According to SevenNet-0 (machine-learned potential), LiZnF3 (Pnma, #62) has a Hill-averaged shear modulus GH of 30.77 GPa, a VRH Young's modulus of 80.99 GPa, a Hill-averaged Poisson ratio of 0.316, a vL (polycrystal) of 5.361 km s⁻¹, a shear sound speed (polycrystalline) of 2.780 km s⁻¹ and a Debye temperature ΘD from the average sound velocity of 419.3 K. According to revPBE, a sheet of Fe2SbPSe6 (remark: doubtful) has a work function Φ of 4.78 eV. According to r2SCAN+rVV10, B2 AlRh (Pm-3m) has an average DOS within approximately ±0.2 eV of the Fermi level of 0.233 states/eV per atom, a Hill-averaged shear modulus GH of 108.8 GPa, a VRH Young's modulus of 280.3 GPa, a stiffness matrix element C11 of 337.6 GPa, a stiffness matrix element C12 of 161.3 GPa and a stiffness matrix element C44 of 125.3 GPa. At the LDA level, LaNi5 (P6/mmm) (on the lattice of LuNi5) shows an average DOS within approximately ±0.2 eV of the Fermi level of 1.193 states/eV per atom and a largest local magnetic moment (spin contribution) of 0.000 μ_B. At the MACE-MPA-0 (machine-learned potential) level, B6Sb (R-3m, #166) shows a stiffness matrix element C44 of 77.83 GPa, a Hill-averaged Poisson ratio of 0.286, a vL (polycrystal) of 8.292 km s⁻¹, a shear sound speed (polycrystalline) of 4.539 km s⁻¹ and a Debye temperature ΘD from the average sound velocity of 686.0 K. At the SCAN level, ordered Hf0.25Ti0.75Si (Pmmm, #47) shows an average DOS within approximately ±0.2 eV of the Fermi level of 0.497 states/eV per atom. At the r²SCAN level, CO2 (P42/mnm, #136) (at 9 GPa) shows an average volume per atom of 7.8 Å³/atom. As measured, CO2 (Pa-3) at ambient pressure has a volume of 14.82 Å³/atom (150 K, diffraction). According to PBE+U, CsV3SbO9 (Pmn21) has a largest local magnetic moment (spin contribution) of 1.090 μ_B.